Simulation summary

Q: What does SevenNet-l3i5 (machine-learned potential) give for IrNi2Si6 [I4/mmm, no. 139]?
A: The heat of formation is -0.42 eV per atom.

Q: What does SCAN give for fcc antimony [Fm-3m, no. 225]?
A: The N(E) within ~0.2 eV of E_F is 0.664 states/eV per atom.

Task: estimate the PBEsol result for GeSi3O8 [C2].
Answer: theoretical density 2.711 g cm⁻³, nearest-neighbor distance averaged over all atoms 1.644 Å, a-axis lattice constant 7.080 Å, unit cell dimension b 7.071 Å, unit-cell parameter c 6.971 Å and interaxial angle β in the conventional cell 90.28 °

Task: estimate the TASK result for Sn2GeSe6 [P-31m, no. 162] (+2.4% biaxial strain in the (0001) plane).
Answer: theoretical minimum direct energy gap 1.177 eV

Task: estimate the LDA result for germanium monosulfide (GeS) [F-43m, no. 216].
Answer: volume per atom 26.1 Å³ per atom
As measured, GeS (Pnma) has a volume of 20.54 Å³/atom (diffraction).

Q: What does PBE give for ZrBrCl [P4/nmm, no. 129] (on the lattice of TiBrCl)?
A: The N(E) within ~0.2 eV of E_F is 1.566 states/eV per atom.

Q: What does HSE06@PBE give for RbLaS2 [R-3m] (-0.8% uniaxial strain along [0001])?
A: The theoretical band gap E_g is 3.56 eV.
As measured, RbLaS2 (R-3m) has a band gap of 3.84 eV (doped, band edge in photoluminescence excitation).

Q: What does PBEsol give for Sr2ScTaO6 [P4/mmm, no. 123]?
A: The heat of formation is -3.24 eV per atom.

Q: What does PBE give for In2ScGaO6 [R3]?
A: The a-axis lattice constant is 5.391 Å, the unit-cell parameter c is 14.38 Å, the theoretical density is 6.062 g cm⁻³, the nearest-neighbor distance averaged over all atoms is 2.048 Å, the shortest center-to-vertex distance in the Ga coordination polyhedron is 1.985 Å and the longest Ga–X distance (X = first-shell neighbor) is 2.118 Å.

Task: estimate the HSE06 result for cinnabar-type mercuric telluride.
Answer: theoretical minimum direct energy gap 1.216 eV
Experimentally, HgTe (F-43m) has a band gap of 0 eV (a semimetal, at an unstated temperature).

Task: estimate the PET-OMat-S (machine-learned potential) result for YPt2Sn2 [I4/mmm, no. 139].
Answer: volume per atom 22.6 Å³ per atom

Task: estimate the LDA result for CdZn2S3 [P3m1, no. 156].
Answer: theoretical minimum direct energy gap 1.401 eV